Simulation summary

AgPt5P (No. 123) by OFR2 -> electronic density of states near the Fermi level (within about 0.2 eV) 0.729 states/eV per atom
rhombohedral NbKO3, ε_[1-100] = +0.75%, uniaxial by r2SCAN -> mean long-wavelength refractive index 2.205 [experiment: unstrained NbKO3 (Amm2): refractive index = 2.3]
Ni3Ti2 (No. 12) by PBEsol -> Debye temperature Θ_D from the average sound velocity 400.3 K
NiCo2Ga3 (P4/mmm) by PBEsol -> elastic tensor component C33 208.2 GPa, elastic tensor component C44 111.6 GPa, isotropic Poisson ratio (VRH) 0.347, v_L (polycrystal) 5.504 km s⁻¹, polycrystalline transverse sound velocity 2.662 km s⁻¹, Debye temperature Θ_D from the average sound velocity 393.5 K
SnZr4C2As (No. 187) by HSE03 (remark: doubtful: the average over energy may be far from the value at the Fermi level itself, and can even change the other way) -> electronic density of states near the Fermi level (within about 0.2 eV) 0.250 states/eV per atom
Bi2Sr2O2Te3 (No. 12) by r²SCAN+D4 (remark: doubtful: it includes the strain energy of another functional's geometry) -> formation energy -1.54 eV atom⁻¹
Zr5HfC3N3 (No. 156) by HSE06 (remark: doubtful: it includes the strain energy of another functional's geometry) -> formation energy -1.30 eV atom⁻¹
CuMgTe2 (No. 38), at the lattice parameters of MgAgTe2 by WC -> calculated band gap 0.00 eV
Ca2BN2H (R-3m) by PET-MAD-S 1.6 (machine-learned potential) -> bulk modulus B 46 GPa
In2CdS4 (No. 82) by LDA -> average electron effective mass 0.16 m_e [experiment: In2CdS4 (Fd-3m): electron mass = 0.3 m_e (density-of-states, Seebeck effect)]
VTa3N2 (No. 156) by AM05 -> volume 12.5 Å³ per atom
monoclinic HfO2 (No. 14) by BEEF-vdW -> volume 11.7 Å³ per atom [experiment: volume = 11.53 Å³/atom (diffraction)]
Ru2TiSb (No. 123) by WC (remark: doubtful: it includes the strain energy of another functional's geometry) -> formation energy -0.38 eV atom⁻¹
Hf3TiSe5Te3 (P3m1), at 2 GPa by BEEF-vdW -> volume 25.8 Å³ per atom
SnTiScN (No. 186) by PBEsol -> softest optical mode frequency at q = 0 (negative if unstable) 66.68 cm^-1, phonon-limited in-plane resistivity ρ_ab at 300 K 13.67 uOhm cm, phonon-limited resistivity along the c axis at 300 K 45.76 uOhm cm, e-ph coupling constant 0.324, mean free path of electrons at 300 K 7.652 nm
PtSn3S4Se2Te2 (No. 1) by rev-vdW-DF2 -> volume 25.3 Å³ per atom